formula; symmetry; case; functional; remark; result; lab value
magnesium zinc arsenide (Mg2ZnAs2); No. 156; -; HSE06; -; "calculated least direct gap 1.46 eV; calculated band gap with spin-orbit coupling 1.07 eV"; -
Zn4B6O12Se; No. 217; -; r2SCAN+rVV10; -; net moment 0.0 μB/atom; -
NiAs-type VP; -; spin polarisation off; r²SCAN; -; "shear modulus 116 GPa; Young's modulus 287 GPa"; -
ScHf5N6; C2/m; -; PBEsol; -; net moment 0.0 μB/atom; -
lithium calcium nitride (LiCaN); No. 62; -; r2SCAN+rVV10; -; net moment 0.0 μB/atom; -
vanadium rhodium phosphide (VRhP); No. 62; -; HSE06; -; calculated band gap 0.3 eV; -
(010) ZnSiN2 surface; No. 26; -; the study of adsorption in HSE06+D4 (starting from r2SCAN's structures); -; adsorption energy of CO by HSE06+D4 -0.60 eV; -
Ga4GeSb2Te; No. 121; -; the study of doping limits (r2SCAN+rVV10, against HSE06's band edges); -; "n-type doping limit below the conduction-band bottom 0.58 eV; p-type doping limit above the valence-band top -0.05 eV"; -
HoAgSeS; No. 156; -; HSE06; 4f levels left out; calculated least direct gap 2.94 eV; -
ZnSc2S4; Fd-3m; -; DD-r2SCANH with spin-orbit coupling; -; calculated band gap 1.8 eV; band gap = 2.07 eV (powder, diffuse reflectance)
niobium osmium silicide (Nb36OsSi23); No. 25; (111)-oriented surface; r²SCAN; -; surface energy 2.4 J/m2; -
Sr-In-Bi compound Sr5In2Bi6; No. 55; -; r2SCAN+rVV10; -; "mean surface energy of the equilibrium shape 0.67 J/m²; share of the equilibrium shape on its main form of face 35 %; flatness of the equilibrium shape 1.059; elongation of the equilibrium shape 1.08; sphericity of the equilibrium shape 0.95; formation energy of a 5 nm particle -0.672 eV per atom"; -
dysprosium hafnium fluoride (DyHfF7); No. 4; -; G0W0@r2SCAN, before the exciton; 4f levels left out; calculated band gap by G0W0, before the exciton 11.51 eV; -
K2HgGeTe4; No. 121; -; r2SCAN+rVV10; -; energy of the cheapest swap of two unlike atoms 0.50 eV; -
Chevrel-phase NaMo6Se8; -; -; r²SCAN; -; volume 21 Å³/atom; volume = 20.66 Å³/atom (300 K, diffraction)
HgIn4P4S; R3m; (11-20) surface; the study of adsorption in HSE06+D4 (starting from r2SCAN's structures); -; "adsorption energy of O by HSE06+D4 0.93 eV; adsorption energy of S by HSE06+D4 -0.07 eV; adsorption energy of O less that of S by HSE06+D4 1.009 eV"; -